Calculated properties

Task: estimate the PET-OMat-S (machine-learned potential) result for 4H-silver (No. 194) (under biaxial strain of +2.4% in the (0001) plane).
Answer: energy relative to the unstrained cell 7.502 meV/atom and mean in-plane stress, positive in tension 2.638 GPa

Task: estimate the PBEsol result for CdHgTe2 (No. 160) (uniaxial [0001] strain of +4.5%, laterally clamped).
Answer: mean distance to the nearest neighbour 2.845 Å, shortest distance from Cd to its first shell of neighbours 2.840 Å and longest distance from Cd to its first shell of neighbours 2.877 Å

Task: estimate the r2SCAN result for Si2N2O (disilicon dinitride oxide) (No. 36).
Answer: theoretical smallest direct gap 5.563 eV

Task: estimate the PBEsol result for CsCl-type ScCd.
Answer: density of states within about 0.2 eV of the Fermi level 1.054 states/eV per atom, mean Fermi velocity 3.301 10⁵ m/s, shear modulus (Hill average) 36.51 GPa, Young's modulus (Hill average) 94.50 GPa, elastic constant C11 97.34 GPa and elastic constant C12 66.14 GPa

Task: estimate the LDA+U result for CdCl2-type cobalt chloride (uniaxial [11-20] strain of +1.6%, laterally clamped).
Answer: largest spin moment on one atom 2.694 μB
In the lab, unstrained CoCl2 (R-3m) shows an ordered moment of 3 μB (for Co, neutron diffraction).

Task: estimate the PBE result for LaTaO4 (Cmc21) (+1.5% biaxial strain in the (001) plane).
Answer: volume 14 Å³ per atom
In the lab, unstrained LaTaO4 (Cmc21) shows a volume of 13.72 Å³/atom (diffraction).

Task: estimate the PBE result for GeSi2C2 (No. 160) (remark: doubtful: it includes the strain energy of another functional's geometry).
Answer: formation energy 0.1 eV per atom

Q: What does LAK give for a two-dimensional crystal of TiSnF8 (in-plane εxx = εyy = -2%)?
A: The electron affinity is 6.8 eV.

Q: What does r2SCAN give for CaGa2 (No. 194)?
A: The volume is 21 Å³ per atom.

Q: What does MACE-MPA-0 (machine-learned potential) give for SrGa2 (strontium digallide) (No. 191)?
A: The shear modulus (Hill average) is 31.58 GPa, the Young's modulus (Hill average) is 75.67 GPa, the elastic constant C11 is 100.5 GPa, the elastic constant C12 is 23.27 GPa, the elastic constant C13 is 19.84 GPa and the elastic constant C33 is 60.39 GPa.

Q: What does PET-OMAD-S (machine-learned potential) give for WN (P63mc) (started as wurtzite)?
A: The formation energy is -0.2 eV per atom.
Experiment gives WN (phase not stated) a formation enthalpy of -0.124 eV/atom.

Task: estimate the PBE result for Ga2AlPAs2 (No. 156).
Answer: mean electron effective mass 0.07 electron masses